Calculated properties

AgGaSe2 (space group P-4m2) by PBEsol → mean atomic volume 24.3 Å3/atom [experimental value: AgGaSe2 (I-42d): volume = 24.42 Å³/atom (diffraction)]
intermetallic Mn<sub>3</sub>Ir (space group Pm-3m) by PBEsol → theoretical density 13.01 g cm⁻³, mean nearest-neighbor separation 2.526 Å, unit cell dimension a 3.572 Å, average nearest-neighbor distance at the 12-coordinate Ir site 2.526 Å [experimental value: a = 3.77 Å; Mn3Ir (L12 (AuCu3 type), Pm-3m): density = 11070 kg/m³]
Rb<sub>5</sub>HBr<sub>3</sub>F (space group Cm) by r2SCAN+SOC → m<sub>e</sub>* 0.76 m_e
hafnium platinum nickel silicide HfPtNiSi<sub>2</sub> (space group I-4m2) by r2SCAN+rVV10 → computed band gap 0.00 eV
Pt<sub>2</sub>IBr<sub>3</sub> (space group P1), -2% biaxial strain in the (001) plane by MVS → computed minimum direct energy gap 2.033 eV
cesium rubidium tin oxide CsRbSn<sub>2</sub>O<sub>3</sub> (space group R-3m), at 1.5 GPa by r²SCAN → relative volume change -5.570 %
indium gallium phosphide InGa<sub>5</sub>P<sub>6</sub> (space group P31m), on the lattice of InGa5As6 by PBEsol → computed band gap 0.63 eV
Ca2PBr (space group R-3m), on the lattice of Ca2PI by HSE06@PBE → computed band gap 2.56 eV
Hf2IrNi3 (space group R-3m) by PBEsol → mean atomic volume 14.1 Å3/atom
tungsten vanadium carbide WVC<sub>2</sub> (space group Pmm2) by PBEsol → bulk modulus B 346 GPa
B-type Sc2O3 (space group C2/m), +1.5% uniaxial strain along [001] by PBEsol → lowest Γ-point phonon frequency excluding acoustic modes (imaginary reported as negative) 112.2 cm^-1, average high-frequency dielectric constant 5.067, direction-averaged n(0) 2.251 [experimental value: unstrained Sc2O3 (Ia-3): electronic permittivity = 4 (from n squared), refractive index = 1.994 (at 589 nm)]
discandium carbide (space group Pnnm) by MS-B86bl → density of states within about 0.2 eV of the Fermi energy 0.813 states/eV per atom, ΔE relative to R-3m 97.18 meV atom⁻¹